According to DFT-PBEsol, Ge2Ir3SiTa3 (space group P-6, no. 174) has a heat of formation of -0.52 eV per atom.

At the DFT (LDA) level, Co3Pt2Re3 (space group P-6m2, no. 187) shows a net spin moment of 0.27 μB/atom.

At the PET-OMat-S (machine-learned potential) level, BrCl2Rb3 (space group P-3m1, no. 164) (remark: without LO-TO splitting) shows a highest Γ-point phonon frequency of 106 cm^-1.

According to MACE-MPA-0 (machine-learned potential), B2 AuLi has an elastic stiffness constant C11 of 51.44 GPa, an elastic stiffness constant C12 of 56.50 GPa and an elastic stiffness constant C44 of 42.36 GPa.

According to DFT (LDA), KMgSb (space group P4/nmm) (-2% biaxial strain in the (001) plane) (remark: doubtful) has a lowest q = 0 optical phonon frequency ν_opt (minus sign if imaginary) of 77.29 cm^-1.

According to DFT-PBE, Na2CuO2 (space group Immm) has a heat of formation of -1.03 eV per atom.

According to RPBE, CuNiSn8 (space group C222, no. 21) has an electronic density of states near the Fermi level (within about 0.2 eV) of 0.385 states/eV per atom.

According to HSE06@PBE, a two-dimensional (2D) nanosheet of ordered In0.5Ga0.5S has a computed energy gap of 2.73 eV.

At the DFT-PBEsol level, Fe2Co3Ni3 (space group P4mm) shows a volume per atom of 10.6 Å³ per atom.

According to DFT-r2SCAN, La2Na2O10Sn3 (space group I4/mmm, no. 139) has an electron band mass of 0.31 mₑ.

At the MACE-MPA-0 (machine-learned potential) level, Cd2TiGeO6 (space group R3) shows a lowest q = 0 optical phonon frequency ν_opt (minus sign if imaginary) of 100.8 cm^-1.

According to DFT-PBE, MgZn7O8 (space group Pm) (-1.6% uniaxial strain along [010]) has an electron band mass of 0.17 mₑ.

According to PET-OMat-S+D3(BJ) (machine-learned potential), CsAuTe (space group Pmma) (-3.6% biaxial strain in the (001) plane) has a strain-induced change in total energy of 5.144 meV per atom and an average in-plane stress (tensile positive) of -0.633 GPa.

At the DFT-PBEsol level, SSe2Y2 (space group P-6m2, no. 187) (-1% biaxial strain in the (0001) plane) shows a volume per atom of 28.4 Å³ per atom.

At the PET-OMat-S (machine-learned potential) level, Ni2NCl (space group P3m1) shows a lowest q = 0 optical phonon frequency ν_opt (minus sign if imaginary) of -59.99 cm^-1.

According to PET-OMAD-S (machine-learned potential), ordered PtGe0.25Si0.75 (space group Pm, no. 6) (+1% biaxial strain in the (001) plane) has a strain-induced change in total energy of 2.410 meV per atom and an average in-plane stress (tensile positive) of 2.498 GPa.

According to PW91, Pb4SnTe5 (space group C2/m, no. 12) (+0.5% biaxial strain in the (100) plane) has a computed lowest direct bandgap of 0.578 eV. As measured, Pb0.8Sn0.2Te (alloy, Fm-3m) has a band gap of 0.21 eV (300 K, p-type, electrolyte contact, near-surface region, capacitance-voltage extrapolation).

According to DFT-PBEsol, tetragonal GeS2 (space group I-42d, no. 122) (-1.5% biaxial strain in the (110) plane, other dimensions held) has an electron band mass of 0.73 mₑ.

At the DFT-r2SCAN level, La2SSe2 (space group P-6m2) (-1.2% biaxial strain in the (10-10) plane) shows a volume per atom of 34.5 Å³ per atom.

At the rVV10 level, As2Ge2Te5 (space group P-3m1, no. 164) (+2.4% biaxial strain in the (0001) plane, other dimensions held) shows a computed lowest direct bandgap of 0.391 eV.

At the HSE06@PBE level, elpasolite Cl6Cs2InNa (+0.8% biaxial strain in the (001) plane) shows a computed energy gap of 4.53 eV. Experimentally, unstrained Cl6Cs2InNa (Fm-3m) has an optical gap of 4.9 eV (powder, UV-vis absorption).

At the DFT-PBE level, FeLiP (space group P4/nmm, no. 129) shows a ρ of 3.900 g cm⁻³, a mean NN distance of 2.346 Å, an a-axis lattice constant of 3.691 Å, a unit-cell parameter c of 5.860 Å and an average of the 4 shortest interatomic distances from the Fe site of 2.211 Å. Experiment gives FeLiP (P4/nmm) a = 3.694, c = 6.045 Å (tetragonal Cu2Sb type, powder X-ray diffraction).

At the DFT-PBEsol level, Sn3Ge2SiN8 (space group Pm) (-1% biaxial strain in the (001) plane) shows a volume per atom of 13.9 Å³ per atom.

At the DFT-PBEsol level, L12 Co3Ta (space group Pm-3m, no. 221) (at 5 GPa) shows a ρ of 13.09 g cm⁻³, a mean NN distance of 2.522 Å and a shortest Co nearest-neighbor distance of 2.522 Å. Experiment gives Co3Ta (α, Cu3Au type, Pm-3m) at ambient pressure a density of 12.25 g/cm³ (X-ray density, metastable phase, X-ray diffraction).

According to PBE+U, B2Eu3Ni7 (space group P-6m2, no. 187) has a net spin moment of 1.77 μB/atom.

At the DFT-PBEsol level, ordered GeS0.5Te0.5 (space group Cm, no. 8) shows a volume per atom of 22.9 Å³ per atom.

At the DFT-r2SCAN level, ordered Zr0.5Ti0.5O2 (space group P2/c, no. 13) (remark: doubtful) shows a hole conductivity effective mass (directional harmonic mean) of 1.696 mₑ.

According to SevenNet-l3i5 (machine-learned potential), O8ScTa2Y (space group C2, no. 5) has a heat of formation of -3.18 eV per atom.

According to DFT-PBEsol, C2SiTi (space group P3m1, no. 156) has an a-axis lattice constant of 3.179 Å, a unit-cell parameter c of 10.57 Å, a ρ of 3.588 g cm⁻³, a mean NN distance of 1.935 Å, a distance from carbon to the closest atom in its first coordination shell of 1.890 Å and a longest C bond length in the first coordination shell of 2.073 Å.

According to DFT (LDA), AgLiS (space group Cmcm, no. 63) (+1% biaxial strain in the (010) plane) has an a-axis lattice constant of 4.552 Å, a b-axis length of 6.361 Å, a unit-cell parameter c of 7.179 Å, a ρ of 4.694 g cm⁻³, a mean NN distance of 2.369 Å and a distance from lithium to the closest atom in its first coordination shell of 2.400 Å.

At the PET-OMAD-S (machine-learned potential) level, Cd2LiPt (space group Fm-3m, no. 225) (on the lattice of LiPtIn2) shows an arithmetic mean of the Voigt and Reuss shear moduli of 21.04 GPa, an E_VRH of 58.05 GPa, an elastic stiffness constant C11 of 86.16 GPa, an elastic stiffness constant C12 of 77.17 GPa, an elastic stiffness constant C44 of 50.63 GPa and a Poisson's ratio (Voigt–Reuss–Hill average) of 0.379.

At the MACE-MPA-0 (machine-learned potential) level, As4Cd3Nb2 (space group P-43m, no. 215) shows a lowest q = 0 optical phonon frequency ν_opt (minus sign if imaginary) of -30.95 cm^-1.